Volume: theory against experiment

### CaTiO3 (Pnma)
| source | value | notes |
|---|---|---|
| MACE-MPA-0 (machine-learned potential) | 11.46 Å³/atom | calculated |
| LDA | 10.68 Å³/atom | calculated |
| experiment | 11.17 Å³/atom | 298 K, diffraction |
| experiment | 11.17 Å³/atom | diffraction |
| experiment | 11.18 Å³/atom | diffraction |

### Tl2U3O8(IO3)4 (P-1)
| source | value | notes |
|---|---|---|
| r2SCAN | 17.21 Å³/atom | calculated |
| experiment | 16.78 Å³/atom | diffraction |

### La2(SeO3)3 (Pnma)
| source | value | notes |
|---|---|---|
| r2SCAN | 15.4 Å³/atom | calculated |
| experiment | 15.13 Å³/atom | 300 K, diffraction |

### BaSeO4 (Pnma)
| source | value | notes |
|---|---|---|
| PBE | 16.64 Å³/atom | calculated |
| HSE06 | 16.11 Å³/atom | calculated |
| r2SCAN | 15.84 Å³/atom | calculated |
| experiment | 15.65 Å³/atom | diffraction |
| experiment | 15.63 Å³/atom | 293 K, diffraction |